With vdW-DF3-opt2, we obtain for B2 AlNi a V/N of 11.9 Å3/atom. Measurements on it find a volume of 11.96 Å³/atom (diffraction).

With r2SCAN meta-GGA, we obtain for orthorhombic La2Br4ICl (space group Amm2) (at 4 GPa) (remark: without LO-TO splitting) an ω_max(Γ) of 204 1/cm.